First-principles data

* BiSb$_3$ in R3m, Ge$_{Sb}$ (next to 6 Sb), 1 in 21: PBEsol lattice constant a 4.334 Å, lattice constant c 22.72 Å, mean distance from the doped site to its 6 nearest neighbours 2.986 Å, change in volume per atom -1.075 %
* TaNbN in P31m: PBEsol calculated band gap 0.00 eV
* FeSi$_2$ in Fm$\bar{3}$m: PBE volume 13.0 Å³/atom; vs lab value: FeSi2 (P4/mmm): volume 12.88 Å³/atom (diffraction)
* MnFeGe2 in P21, (001) surface, 4.7 Å film: PBE density of states within about 0.2 eV of the Fermi level 0.644 states/eV per atom, spin polarisation near the Fermi level -29.09 %, largest spin moment on one atom 2.673 μB
* Ni, slab model of the (111) surface, about 14 Å thick, with Fe for the outermost Ni: LDA work function 5.65 eV
* β-SbO$_2$: r2SCAN energy of formation -1.57 eV/atom; vs lab value: Sb2O4 (phase not stated): formation enthalpy -895.81 kJ/mol (298 K)
* Sc2TaNbO8 in Cm: r2SCAN volume 12.7 Å³/atom
* Sc$_3$GaBAlN$_6$ in Cm: PBEsol density 3.942 g/cm³, mean distance to the nearest neighbour 1.851 Å, lattice constant a 11.12 Å, lattice constant b 3.332 Å, lattice constant c 7.456 Å, β of the conventional cell 95.25 °
* MgO in Fm-3m, (110) surface, 10.4 Å film: RPBE+D3 (remark: doubtful: it includes the strain energy of another functional's geometry) surface energy 2.79 J/m2; vs lab value: MgO (Fm-3m): mean surface energy 1 J/m² (298 K, in vacuum or inert gas)
* Ta$_6$CN$_2$ in P312, neutral C$_{N}$ (site 1 of 2), 27-atom cell, from the pure elements: PBEsol defect formation energy 1.32 eV
* PbGe$_7$ in P3m1, neutral v$_{Pb}$, 32-atom cell, Pb-rich: PBE (remark: doubtful: it includes the strain energy of another functional's geometry) defect formation energy -0.58 eV
* half-Heusler TiPtGe in F$\bar{4}$3m, neutral Ti$_{i}$, 48-atom cell, from the pure elements: PBEsol defect formation energy 1.08 eV
* hcp Re in P63/mmc, neutral Re vacancy, 36-atom cell: PBE mean outward shift of the defect site's first shell of neighbours -0.023 Å, largest shift of a host atom 0.038 Å
* Sn$_7$Si in P$\bar{4}$3m, C$_{Si}$, 1 in 4: PBEsol+D3(BJ) (remark: doubtful: it includes the strain energy of another functional's geometry) substitution energy 2.49 eV
* body-centered tetragonal In, (001)-oriented surface, 13.7 Å film: PW91 (remark: doubtful) density of states within about 0.2 eV of the Fermi level 0.463 states/eV per atom
* NbV3O8 in Pmm2, N substituting for O (site 1 of 6), 12.5% N: optB86b-vdW density of states within about 0.4 eV of the Fermi level 0.354 states/eV per atom, spin polarisation near the Fermi level 18.68 %, net spin moment of the cell 0.766 μB, largest spin moment on one atom 0.623 μB
* SrMgCuSb$_2$ in P3m1, (11$\bar{2}$0)-oriented surface, 8.9 Å film: PET-OMAD-S (machine-learned potential) surface energy 0.50 J/m2
* Mo$_2$S$_3$Se in P2$_1$/m, two-dimensional structure, 2 layers: r²SCAN+D3(BJ) mean distance to the nearest neighbour 2.419 Å, height between the outermost atoms 9.569 Å, mean spacing of the layers 6.209 Å
* HfZrCN in R3m, (11-20) surface, 9.8 Å film: PBE work function 3.19 eV
* In$_5$Ga$_2$P$_7$ in Cm, Sn$_{In}$ (site 3 of 3), 1 in 10: PBE+D3(BJ) calculated widest gap near the Fermi level 0.612 eV, calculated gap between filled and empty levels 0.000 eV
* InGa$_3$Se$_4$, two-dimensional structure: MACE-MPA-0 (machine-learned potential) energy of formation -0.58 eV/atom
* ZrSeTe in P3m1, neutral Te vacancy, 27-atom cell: optB88-vdW density of states within about 0.4 eV of the Fermi level 0.379 states/eV per atom
* TiNbO$_4$ in Cmmm, (010)-oriented surface, 6.8 Å film: PBEsol (remark: doubtful: it includes the strain energy of another functional's geometry) surface energy 0.61 J/m2
* CrSi in P213, (001) surface, 6.8 Å film: r2SCAN (remark: doubtful: it includes the strain energy of another functional's geometry) surface energy 2.22 J/m2